Calculated properties

When TiBr2 (titanium(II) bromide) (space group #164) is calculated with revPBE+D3, the formation energy is -1.03 eV/atom. Measurements on it find a formation enthalpy of -96.9 kcal/mol (298 K).
We ran rev-vdW-DF2 on α-caesium chloride and found that its formation energy is -2.15 eV/atom. As measured, it has a formation enthalpy of -443.1 kJ/mol, or -2.296 eV/atom (298.15 K, evaluated thermochemical data).
We ran revPBE on B1 sodium fluoride and found that its formation energy is -2.62 eV/atom. Experimentally, it has a formation enthalpy of -136 kcal/mol (from solid metal and gaseous halogen).
When Ba2YCu3O7 (space group Pmmm) is calculated with B3LYP, the formation energy is -1.99 eV/atom. Experimentally, it has a formation enthalpy of -2660 kJ/mol (solution calorimetry).
We ran r²SCAN+D4 on K2NiF4-type distrontium titanate and found that its formation energy is -3.39 eV/atom. In experiments on it, the formation enthalpy is -2288 kJ/mol, or -3.387 eV/atom (298 K, Kubaschewski's thermochemical tables).
When Ba5Ta4O15 (space group P-3m1) is calculated with PBE, the formation energy is -3.02 eV/atom.
When tetragonal Heusler SnFeRh2 is calculated with r²SCAN, corrected for spin-orbit coupling, the formation energy is -0.38 eV/atom.
When PbBiO2Cl (space group Cmcm) is calculated with r2SCAN, the formation energy is -1.42 eV/atom.